[GGA-PBEsol] AlC2N2Ti3 (P3m1): room-temperature resistivity = 26.0 micro-ohm cm
[r²SCAN] Al3Co (Cmcm): room-temperature resistivity = 14.8 micro-ohm cm
[GGA-PBEsol] orthorhombic B2Os (Pmmn), at 3 GPa: room-temperature resistivity = 24.5 micro-ohm cm; vs expt.: B2Os (orthorhombic, Pmmn) at ambient pressure: resistivity 36 μΩ cm (ceramic, 300 K, four-probe ac resistivity)
[GGA-PBEsol] MgHfNiZn (F-43m): room-temperature resistivity = 25.3 micro-ohm cm